Computed values

revPBE gives monoclinic Au7Cu3 in C2, No. 5 a density of states within about 0.2 eV of the Fermi level of 0.318 states/eV per atom.
LAK gives orthorhombic TaTi2VSi4 in Pmm2, No. 25 (at 4 GPa) a density of states within about 0.2 eV of the Fermi level of 0.476 states/eV per atom.
r²SCAN+rVV10 gives EuFe2PAs in I4mm (remark: doubtful) a density of states within about 0.2 eV of the Fermi level of 0.843 states/eV per atom and a spin polarisation near the Fermi level of 29.90 %.
GGA-PBEsol gives ZnBiF6 in R-3 (+2.4% uniaxial strain along [0001], other dimensions held) a density of states within about 0.2 eV of the Fermi level of 0.228 states/eV per atom, an energy relative to the unstrained cell of 0.528 meV/atom and a uniaxial stress, positive in tension of 1.175 GPa.
DFT-LDA gives orthorhombic WRuIrCo in Pmmm, No. 47 (cell parameters taken from NbRuIrCo) a density of states within about 0.2 eV of the Fermi level of 0.533 states/eV per atom, a mean Fermi velocity of 4.732 10⁵ m/s and a largest spin moment on one atom of 0.000 μB.
DFT-LDA gives cubic Li2MgPb in Fm-3m, No. 225 a density of states within about 0.2 eV of the Fermi level of 0.228 states/eV per atom and a mean Fermi velocity of 8.646 10⁵ m/s.
GGA-PBE gives a two-dimensional structure of MoTe2 (uniaxially strained in-plane by +2%, normal to a shortest lattice vector) (remark: doubtful) a density of states within about 0.2 eV of the Fermi level of 0.245 states/eV per atom.
Experimentally, Pd (Fm-3m) has a shear modulus of 43.5 GPa (fcc), a Young's modulus of 112 GPa (in tension), a C11 of 224.5 GPa (single crystal) and a C12 of 176 GPa (single crystal, 300 K). GGA-PBEsol predicts that Pd has a density of states within about 0.2 eV of the Fermi level of 2.138 states/eV per atom, a mean Fermi velocity of 2.964 10⁵ m/s, a shear modulus (Hill average) of 51.34 GPa, a Young's modulus (Hill average) of 142.2 GPa, an elastic constant C11 of 244.8 GPa and an elastic constant C12 of 185.9 GPa.
GGA-PBE predicts that tetragonal Hf2ZrCr2N5 in I4/mmm, No. 139 (cell parameters taken from Hf2ZrTi2N5) has a density of states within about 0.2 eV of the Fermi level of 0.362 states/eV per atom, a spin polarisation near the Fermi level of 20.05 % and a largest spin moment on one atom of 2.678 μB.
GGA-PBEsol predicts that trigonal Ga2Pb in P-3m1, No. 164 has a density of states within about 0.2 eV of the Fermi level of 0.390 states/eV per atom and a mean Fermi velocity of 13.09 10⁵ m/s.
GGA-PBEsol gives Li2Cr2CS in P4mm a density of states within about 0.2 eV of the Fermi level of 0.740 states/eV per atom, a spin polarisation near the Fermi level of -1.84 % and a largest spin moment on one atom of 0.238 μB.
GGA-PBEsol gives orthorhombic HfTiN in Cmmm, No. 65 (-2% biaxial strain parallel to (100)) a density of states within about 0.2 eV of the Fermi level of 0.436 states/eV per atom, an energy relative to the unstrained cell of 18.86 meV/atom and a mean in-plane stress, positive in tension of -11.13 GPa.
DFT-LDA predicts that monoclinic IrPdGeSi in Pm, No. 6 has a density of states within about 0.2 eV of the Fermi level of 0.192 states/eV per atom.
GGA-PBE gives rhombohedral InAlSb2 in R-3m, No. 166 a density of states within about 0.2 eV of the Fermi level of 0.568 states/eV per atom and a mean Fermi velocity of 7.938 10⁵ m/s.
vdW-DF2 predicts that LiAgGa2 in Fm-3m (on the lattice of LiPdGa2) has a density of states within about 0.2 eV of the Fermi level of 0.317 states/eV per atom and a mean Fermi velocity of 12.07 10⁵ m/s.
GGA-PBE predicts that orthorhombic TaNb2CN2 in Immm, No. 71 (+1% [010] uniaxial strain) has a density of states within about 0.2 eV of the Fermi level of 0.432 states/eV per atom.
r²SCAN predicts that BaSrRu2O6 in Imm2 has a density of states within about 0.2 eV of the Fermi level of 0.270 states/eV per atom, a spin polarisation near the Fermi level of -77.88 % and a largest spin moment on one atom of 1.440 μB.
GGA-PBEsol predicts that FeCo2Si in Fm-3m (+0.5% biaxial strain in the (001) plane) (remark: doubtful) has a density of states within about 0.2 eV of the Fermi level of 0.873 states/eV per atom and a spin polarisation near the Fermi level of -57.06 %.
LDA+SOC gives rhombohedral Cr2VWMn4 in R-3m, No. 166 a density of states within about 0.2 eV of the Fermi level of 1.349 states/eV per atom.
rSCAN predicts that orthorhombic Zr2NbVSi4 in Pmmm, No. 47 has a density of states within about 0.2 eV of the Fermi level of 0.553 states/eV per atom.
GGA-PBEsol predicts that orthorhombic ZrTi3Si4 in Pmmm, No. 47 has a density of states within about 0.2 eV of the Fermi level of 0.534 states/eV per atom.
GGA-PBE gives orthorhombic Mn2Ni2N in Cmmm, No. 65 a density of states within about 0.2 eV of the Fermi level of 0.732 states/eV per atom, a spin polarisation near the Fermi level of -25.58 % and a largest spin moment on one atom of 2.772 μB.
GGA-PBEsol predicts that InSbSe3 in R3m (at 4 GPa) has a density of states within about 0.2 eV of the Fermi level of 0.389 states/eV per atom.
rSCAN predicts that α-MoSi2 (+1.6% [110] uniaxial strain) has a density of states within about 0.2 eV of the Fermi level of 0.071 states/eV per atom.